Crystal & Symmetry & System & Theory & Remark & Theoretical minimum direct band gap [eV] & lab value \\
\hline
KAsO$_2$ & Pbcm & +1% biaxial strain parallel to (100) & PBE0@PBE & - & 5.962 & - \\
LiSbTi$_2$S$_6$ & R3 & [0001] axis strained uniaxially by -0.75% & PBE0 & - & 1.892 & - \\
ordered Ga$_{0.75}$Al$_{0.25}$N & Cm & -2% biaxial strain parallel to (010) & HSE06@PBE & - & 3.660 & Ga0.75Al0.25N (alloy, P63mc): band gap = 3.95 eV (film, 106 nm, 300 K, spectroscopic ellipsometry) \\
ordered Hf$_{0.75}$Zr$_{0.25}$O$_2$ & P1 & [010], [001] shear strain component = +1.5% & HSE06@PBE & - & 5.879 & - \\
Al2PAs & P3m1 & -3% uniaxial strain along [0001] & GW (G₀W₀@PBE) & - & 2.474 & - \\
ordered Sn$_{0.5}$Ge$_{0.5}$Te & C2/m & - & r2SCAN meta-GGA & - & 0.270 & - \\
gallium aluminum nitride (Ga$_5$AlN$_6$) & Cm & [010] axis strained uniaxially by -2.4% & HSE06@PBE & - & 3.265 & - \\
yttrium scandium indium nitride (YSc$_2$In$_3$N$_6$) & Cm & - & HSE03 & - & 2.382 & - \\
InAlP2 & P-4m2 & - & GLLB-SC & - & 2.892 & In0.5Al0.5P (zincblende random alloy, F-43m): smallest direct gap = 2.6 eV (film, low-temperature optical absorption) \\
YSi2NbO8 & I-4 & - & DFT (PBE) & - & 2.728 & - \\
CsO$_3$Cl & R3m & -1.5% biaxial strain parallel to (11$\bar{2}$0) & GLLB-SC & - & 8.242 & - \\
In2GaAlP4 & Pmm2 & - & DFT (PBEsol) & - & 1.287 & - \\
BVO4 & I-4 & - & HSE06 hybrid DFT & - & 4.399 & - \\
wurtzite MgO & P6$_3$mc & under biaxial strain of +3% in the (11$\bar{2}$0) plane, other dimensions fixed & HSE06 hybrid DFT & - & 4.806 & unstrained MgO (magnesia, Fm-3m): band gap = 7.8 eV \\
ordered In$_{0.5}$Al$_{0.5}$N & P3m1 & - & GW (G₀W₀@PBE) & - & 1.684 & In0.5Al0.5N (alloy, wurtzite, P63mc): optical gap = 2.56 eV (film, sputtered on sapphire, degenerate n-type 10^20-10^21 cm-3, Burstein-Moss shifted) \\
rock-salt SnS & - & +2% biaxial strain parallel to (001) & mBJ+SOC & doubtful: the gap is so narrow that the bands may be crossed or inverted & 0.109 & unstrained SnS (orthorhombic, Pnma): smallest direct gap = 1.3 eV \\
lead bismuth tantalum oxide (Pb$_2$BiTaO$_6$) & Amm2 & under biaxial strain of +1% in the (001) plane, other dimensions fixed & HSE06@PBE & doubtful: the step to a band edge, which was taken from another method's bands, may not hold here & 2.929 & - \\
magnesium lead oxide (MgPbO$_2$) & P4mm & - & DFT-LDA & - & 2.336 & - \\
ordered MoS$_{1.5}$Se$_{0.25}$Te$_{0.25}$ & Pm & pressurized to 8 GPa & LDA (VWN) & doubtful: the gap is so narrow that the bands may be crossed or inverted & 0.970 & - \\
SiO2 & P6222 & - & PBE+D3 & - & 5.693 & SiO2 (P42/mnm): optical gap = 8.75 eV (single crystal, 290 K, optical absorption threshold) \\
4H-SiC & P63mc & -2.4% uniaxial strain along [0001], other dimensions held & DFT (PBEsol) & - & 3.266 & unstrained SiC (cubic, F-43m): smallest direct gap = 6.0 eV (300 K) \\
ordered PbHf$_{0.5}$Ti$_{0.5}$O$_3$ & I4/m & +0.8% biaxial strain parallel to (001) & HSE06 hybrid DFT & - & 3.670 & - \\
magnesium tin oxide (MgSn$_3$O$_4$) & P4mm & pressurized to 0.5 GPa & rev-vdW-DF2 & - & 1.845 & - \\
ordered Sn$_{0.5}$Ge$_{0.25}$Si$_{0.25}$O$_2$ & P2/m & -2% biaxial strain parallel to (001) & HSE06 hybrid DFT & - & 3.599 & - \\
Li2GaScO4 & C2/m & - & DFT-LDA & - & 3.799 & - \\
cesium mercury fluoride (CsHgF$_3$) & Pm$\bar{3}$m & lattice fixed to that of CsPbF$_3$ & HSE06@PBE & - & 4.194 & - \\
Mg2GeZnO4 & R3m & on the lattice of Mg2CdZnO4 & DFT (PBE) & - & 2.047 & - \\
BaLa$_3$Sb$_3$S & P$\bar{6}$m2 & - & DFT (PBE) & - & 1.097 & - \\
hexagonal CdSe & - & - & DFT-LDA & - & 0.463 & band gap = 1.74 eV (α, 298 K) \\
ordered Sn$_{0.5}$Ge$_{0.5}$Sb$_2$Te$_4$ & P2/m & - & DFT-LDA & doubtful: the gap is so narrow that the bands may be crossed or inverted & 0.123 & - \\
ordered Hf$_{0.25}$Zr$_{0.75}$S$_2$ & Amm2 & - & r2SCAN meta-GGA & - & 1.255 & - \\
CsRbPtCl6 & F-43m & at 1.5 GPa & HSE06@PBE & - & 3.182 & - \\